DFT results

formula; symmetry; system; observed; method; remark; result
monoclinic NiPS₄; C2/m; nanosheet, 2L; -; r²SCAN+rVV10; -; vacuum work function 5.9 eV
tetragonal RbZn₄As₃; P4/mmm; Sr substitutional on Rb (Sr_Rb), 1 in every 4 substituted; -; DFT-PBE; -; "cell length a 4.250 angstrom; unit cell dimension c 10.03 angstrom; doped-site bond distance d_avg, averaged over the 20 nearest neighbours 3.909 angstrom; relative change in mean atomic volume -2.948 %"
(112̄0) hexagonal TaNb₂P₃ surface; P6̄m2; 10.0-Å-thick slab; -; DFT-r2SCAN; -; specific surface energy 2.6 J m⁻²
WC-type niobium mononitride; P6̄m2; P substitutional on N (P_N), 1 in every 18 substituted; -; DFT-r2SCAN; doubtful: it includes the strain energy of another functional's geometry; substitutional energy 2.9 eV
Ga3AlP3As; R3m; neutral Ga vacancy (site 3 of 3), 32-atom cell, from the pure elements; -; PET-OMat-S (machine-learned potential); -; formation energy E_f 4.1 eV
(100) monoclinic Al₆P₃As₂Sb surface; C2; 18.0-Å-thick slab; -; DFT-PBEsol; -; ionization potential 5.3 eV
(100) orthorhombic CaHgF₄ surface; Cmmm; 10.9-Å-thick slab; -; DFT-PBE; -; EA 6.0 eV
(110) CsCl-type ruthenium aluminide surface; -; 4.2-Å-thick slab; -; DFT-r2SCAN; -; vacuum work function 4.7 eV
triclinic Ge₂TiSiN₄O₂; P1; -; -; DFT-PBEsol; -; "GH 52.43 GPa; Young's modulus E in the Hill approximation 131.6 GPa; Poisson's ratio (Hill) 0.255"
monoclinic Al₄N₂SbP; Pm; -; -; MACE-MPA-0 (machine-learned potential); -; formation enthalpy -0.7 eV per atom
B20 CoSi; P213; (001) surface, 8.9 Å film; -; DFT-PBE; -; "mean distance to the closest neighbouring atom 2.317 angstrom; extent of the slab's atomic coordinates along the surface normal 7.380 angstrom; shortest interatomic contact 2.294 angstrom"
WMoS4; P-6m2; neutral Mo interstitial, under -3% of biaxial strain in the (0001) plane, 24-atom cell; -; DFT-PBE; doubtful; "total spin magnetic moment of the cell 0.362 μ_B; maximum site-projected spin moment 0.223 μ_B"
zirconium carbosulfide MAX phase; P6₃/mmc; N substitutional on C (N_C), 1 in every 8 substituted; -; DFT-PBE; -; density of states within about 0.4 eV of the Fermi energy 0.251 states/eV per atom
(110) orthorhombic HfTiSi₄ surface; F222; 8.5-Å-thick slab; -; DFT-PBE; -; "mean distance to the closest neighbouring atom 2.540 angstrom; extent of the slab's atomic coordinates along the surface normal 7.723 angstrom; shortest interatomic contact 2.453 angstrom"
monoclinic Sc₃In₂N₅; C2/m; O substitutional on N (O_N) (next to 4 In and 2 Sc), 1 in every 15 substituted; -; DFT-PBE; -; "cell length a 10.79 angstrom; b 3.259 angstrom; unit cell dimension c 7.947 angstrom; doped-site bond distance d_avg, averaged over the 6 nearest neighbours 2.366 angstrom; relative change in mean atomic volume 0.071 %"
MgTa2O6; P42/mnm; -; optical gap = 4.28 eV (at an unstated temperature, from the absorption edge in transmission, on a single crystal); DFT-PBE; -; "computed maximum gap around the Fermi energy 2.945 eV; computed E_LUMO − E_HOMO 2.945 eV"